First-principles data

Crystal  Space group  System  Method  V/N [Å^3/atom]  observed
trigonal Mn<sub>3</sub>O<sub>8</sub>Si  P-3m1  -  r2SCAN  9  -
hexagonal Co<sub>3</sub>Pd<sub>2</sub>V  P-62m  -  r2SCAN  13  -
tetragonal Co<sub>2</sub>In<sub>2</sub>Pd  I4/mmm  -  r2SCAN  17  -
Ag2SeO3  P21/c  no spin  r2SCAN+rVV10  14  Ag2SeO3 (P21/c): volume = 14.53 Å³/atom (diffraction)
orthorhombic Ag<sub>3</sub>GeInO<sub>5</sub>  Amm2  -  r2SCAN  13  -
orthorhombic FO<sub>4</sub>Sr<sub>2</sub>V  Pbcm  -  r2SCAN  17  -
trigonal LiS<sub>4</sub>ScZn<sub>2</sub>  P-3m1  -  r2SCAN  19  -
AuGeNbO5  P3  -  r2SCAN  12  -
VAl3C3  P63/mmc  -  r2SCAN  11  -
tetragonal Hf<sub>3</sub>MgMo  P4/nmm  -  r2SCAN  21  -
triclinic CaSc<sub>2</sub>Se<sub>6</sub>Si  P-1  -  r2SCAN+rVV10  26  -
orthorhombic CoRhSi  Cmcm  -  r2SCAN  12  -
monoclinic Cu<sub>5</sub>Sb<sub>3</sub>Th  Pm  -  r2SCAN+rVV10  19  -
monoclinic N<sub>5</sub>NbWZr  P2<sub>1</sub>/c  -  r2SCAN  13  -
hexagonal Fe<sub>3</sub>In<sub>4</sub>MnO<sub>12</sub>  P6<sub>3</sub>/mmc  -  r2SCAN+U  12  -
monoclinic CrMo<sub>5</sub>Te<sub>6</sub>  Pm  -  r2SCAN+rVV10  27  -
Tc3Rh  P63/mmc  -  r2SCAN  14  -
rhombohedral SbSe<sub>3</sub>  R-3  -  r2SCAN+rVV10  29  -
tetragonal O<sub>10</sub>SiV<sub>4</sub>  P4<sub>2</sub>/m  -  r2SCAN+U  9  -
tetragonal BeLi<sub>2</sub>Mg<sub>4</sub>Se<sub>6</sub>  I-4  -  HSEsol  22  -
trigonal HfSe<sub>3</sub>Ti  P-31m  -  r2SCAN+rVV10  22  -
monoclinic HfRu<sub>2</sub>Te<sub>6</sub>  P2<sub>1</sub>/c  -  r2SCAN+rVV10  25  -
hexagonal cuprous phosphide  -  no spin  r2SCAN+rVV10  12  Cu3P (P63cm): volume = 12.48 Å³/atom (diffraction)
Mo3CoP4  Pnnm  -  r2SCAN+rVV10  14  -